Simulation summary

We ran GGA-PBEsol on SnP3 in R-3m and found that its volume is 20.3 Å³ per atom. Experimentally, SnP3 (R-3m) has a volume of 20.65 Å³/atom (diffraction).
When K2NiF4-type Rb2MgF4 (+2% uniaxial strain parallel to [100]) is calculated with HSE06+BSE, the binding energy of the lowest direct exciton is 1.557 eV, the energy of the lowest bright exciton is 7.004 eV and the refractive index at 589 nm with excitons is 1.501.
We ran G0W0+BSE on ScAl3N4 in P3m1 and found that its binding energy of the lowest direct exciton is 0.449 eV, its energy of the lowest bright exciton is 3.983 eV and its refractive index at 589 nm with excitons is 2.261.
When In3Ga3Sb2AsP3 in Cm is calculated with r²SCAN, the formation energy is -0.30 eV per atom.